Co6Al in R-3, at 1.5 GPa by r2SCAN → volume 11.2 Å³ per atom
Sc₄ZrAg₅ in P4/mmm by r2SCAN+D3(BJ) → volume 19.5 Å³ per atom
PtCuGaZn in F-43m by PBEsol → volume 13.6 Å³ per atom
B4NP2As in Pmm2, at 2 GPa by rev-vdW-DF2 → volume 13.7 Å³ per atom
SnSb₃ in R-3m, uniaxial strain ε = +1% along [11-20] by r2SCAN → volume 30.8 Å³ per atom
Co₄AgNi in P-6m2 by r2SCAN → volume 11.9 Å³ per atom
KSeO₄ in P-1, uniaxial strain ε = +2.25% along [100] by PET-MAD-S 1.6 (machine-learned potential) → volume 17.2 Å³ per atom
Co₅Cu₂Al₇ in Cmmm by PET-OMat-S (machine-learned potential) → volume 12.1 Å³ per atom
SbCl5 in P63/mmc, at 0.5 GPa by r2SCAN+D4 → volume 29.8 Å³ per atom [lab value: SbCl5 (P63/mmc) at ambient pressure: volume = 31.50 Å³/atom (diffraction)]
SmAgTe₂ in R-3m by PET-OMat-S (machine-learned potential) → volume 30.4 Å³ per atom
Ni₃O in P6₃22 by PBEsol → volume 9.9 Å³ per atom
HfW₄Se₁₀ in P-3m1 by rev-vdW-DF2 → volume 21.1 Å³ per atom
TiNbV₂N₄ in P4/mmm by PBEsol → volume 9.3 Å³ per atom
BaAgBiS₃ in P2₁/m by r2SCAN → volume 26.4 Å³ per atom
Ti₂FePtNi₄Pd₄ in P1 by PET-OMat-S (machine-learned potential) → volume 13.6 Å³ per atom
InGaZnO₄ in R3m, (11-20) plane strained biaxially by +3% by GAM → volume 12.9 Å³ per atom